Simulation summary

GFN1-xTB (tight binding) gives GaAl2As3 in P31m an atomic volume of 22.4 A^3/atom. r2SCAN predicts that cuprous oxide in #63 has an atomic volume of 13.1 A^3/atom. When Cu2O (Pn-3m) is measured, the volume is 12.96 Å³/atom (diffraction).